With LDA, we obtain for ordered In₀.₅Ga₀.₅Se (R3m, no. 160) (at p = 4 GPa) (remark: without LO-TO splitting) a highest zone-center phonon of 287 cm⁻¹.

With PBE, we obtain for AgInCuSn (Pm, no. 6) (at p = 3 GPa) a volume of 20 Å³ per atom.

Calculations on HfNbTi₂O₈ (Cm, no. 8) (+1.5% biaxial strain parallel to (001)) with PBEsol yield a volume of 13 Å³ per atom.

Calculations on ordered Sc₀.₂In₀.₄Al₀.₄N (R3m, no. 160) with PBEsol yield an electron effective mass of 0.20 electron masses.

With PBE, we obtain for Cu₂ZnPbS₄ (I4̄, no. 82) a density of states within about 0.2 eV of the Fermi level of 0.358 states/eV per atom.

With PBEsol, we obtain for Sn₃PtS₈ (R3̄m, no. 166) a hole mass (harmonic mean over directions) of 1.164 m_e, a shear modulus (Hill average) of 28.41 GPa, a Young's modulus (Hill average) of 69.75 GPa, an elastic constant C11 of 77.95 GPa and an elastic constant C12 of 21.82 GPa.

Calculations on GaAlO₃ (Cm, no. 8) (-2.25% biaxial strain parallel to (100)) with PBEsol yield a volume of 10 Å³ per atom.

With PBEsol, we obtain for Cd₆Se₅Te (R3, no. 146) (uniaxial [0001] strain of +1%) a volume of 29 Å³ per atom.

With PBE, we obtain for Tb₃Ni₄Ge₄ (Immm, no. 71) a formation energy of -0.7 eV per atom.

Calculations on ordered MgGe₀.₅Si₀.₅O₃ (Cc, no. 9) (uniaxial [010] strain of +1.2%) with HSE06@PBE yield a computed smallest direct gap of 5.664 eV.

Calculations on ordered CuGa₀.₅Al₀.₅O₂ (P3̄m1, no. 164) (uniaxial [112̄0] strain of -1%) with SevenNet-0 (machine-learned potential) yield an energy relative to the unstrained cell of 0.677 meV/atom and a uniaxial stress, positive in tension of -2.029 GPa.

Calculations on Li₃InN₂ (I4₁/amd, no. 141) with PBEsol yield a volume of 11 Å³ per atom.

With vdW-DF2, we obtain for RuFe (Cmmm) (remark: doubtful: it includes the strain energy of another functional's geometry) a formation energy of 0.2 eV per atom.

With PBEsol, we obtain for ordered Si₀.₅Ge₀.₅ (Imm2, no. 44) (-1% biaxial strain parallel to (001)) an energy relative to the unstrained cell of 2.123 meV/atom and a mean in-plane stress, positive in tension of -1.516 GPa.

Calculations on zinc-blende CdSe (F4̄3m, no. 216) with SevenNet-l3i5 (machine-learned potential) yield a shear modulus (Hill average) of 13.74 GPa, a Young's modulus (Hill average) of 37.39 GPa, an elastic constant C11 of 55.41 GPa, an elastic constant C12 of 39.18 GPa, an elastic constant C44 of 19.56 GPa and a Poisson's ratio (Hill average) of 0.360. Experimentally, CdSe (F-43m) has a Young's modulus of 53 GPa (film, on GaSb (211)B substrate, nanoindentation). Experimentally, CdSe (P63mc) has a shear modulus of 15.3 GPa and a Poisson's ratio of 0.38 (polycrystal, 295 K, from pulse-echo speeds of sound).

Calculations on SbB₅N₆ (Cm, no. 8) with HSE06@PBE yield a computed band gap of 3.8 eV.

Calculations on Ge3C (P3m1) with PBEsol (remark: without LO-TO splitting) yield a highest zone-center phonon of 617 cm⁻¹.

Calculations on PtNiSi (P6₃/mmc, no. 194) (at p = 2.5 GPa) with PBEsol yield a density of states at the Fermi level of 0.534 states/eV per atom.

Calculations on MoSi2-type Au₂Al with PBEsol yield a density of states within about 0.2 eV of the Fermi level of 0.235 states/eV per atom and a mean Fermi velocity of 11.59 10⁵ m/s.

Calculations on ScCrO₃ (P4mm, no. 99) (at p = 6 GPa) with PBEsol yield a largest spin moment on one atom of 2.564 μB. Experiment gives ScCrO3 (Pnma) an ordered moment of 2.7 μB (for Cr, at 1.5 K, by neutron diffraction, on a powder).

Calculations on HfZrO4 (R-3m) with PBEsol yield a computed smallest direct gap of 3.504 eV.

With PET-OMat-S (machine-learned potential), we obtain for InGaAlP3 (P3m1) a lowest optical phonon at the zone centre (negative if imaginary) of 57.20 cm⁻¹.

With PBE, we obtain for CsCl-type CsAu (Pm3̄m, no. 221) a lattice constant a of 4.369 Å, a density of 6.568 g/cm³ and a mean distance to the nearest neighbour of 3.784 Å. Experiment gives CsAu (Pm-3m) a = 4.263 Å (X-ray diffraction) and a density of 7.065 g/cm³ (CsCl type).

With PBEsol, we obtain for TiTa₆ (R3̄, no. 148) (+2.25% biaxial strain parallel to (0001)) a lattice constant a of 12.54 Å, a lattice constant c of 2.755 Å, a density of 15.06 g/cm³, a mean distance to the nearest neighbour of 2.755 Å, a shortest distance from Ta to its first shell of neighbours of 2.755 Å and a longest distance from Ta to its first shell of neighbours of 2.903 Å.